- PTeI in R3m: HSE06+D3 formation energy per atom 0.1 eV/atom
- NaCa3Ni4H12 in Im-3m: r2SCAN formation energy per atom -0.5 eV/atom
- Ga4Al in R-3: r2SCAN formation energy per atom 0.1 eV/atom
- HgCd2Ga2As2Se2S in Imm2: r2SCAN formation energy per atom -0.5 eV/atom
- Na4AgAu in P4/mcc: r2SCAN formation energy per atom -0.1 eV/atom
- Zr8Al4C11 in R-3m: r2SCAN formation energy per atom -0.8 eV/atom
- BaB2C8 in P21/c: HSE06 formation energy per atom -0.2 eV/atom
- Li2C2 in P63/mmc: r²SCAN+rVV10 formation energy per atom 0.0 eV/atom; vs lab value: Li2C2 (Immm): formation enthalpy = -59.4 kJ/mol (give or take 0.022, at 298 K, from the heat of hydrolysis)
- NaAgZn4Sc2O8 in P63/mmc: r2SCAN formation energy per atom -2.2 eV/atom
- Al3Zr7N11 in P31m: r2SCAN formation energy per atom -1.8 eV/atom
- LiN3 in Pa-3: r2SCAN formation energy per atom -0.1 eV/atom; vs lab value: LiN3 (C2/m): formation enthalpy = 10.8 kJ/mol (298 K)
- Ca2Pd6B in Fm-3m: r2SCAN formation energy per atom -0.7 eV/atom
- Ti7Si4N13 in R-3m: r2SCAN formation energy per atom -1.6 eV/atom
- CaB4 in Pnma: r²SCANh formation energy per atom -0.4 eV/atom
- Pd3Te4 in Fd-3m: r2SCAN formation energy per atom -0.3 eV/atom
- Si7N9 in P21/m: r2SCAN formation energy per atom -1.2 eV/atom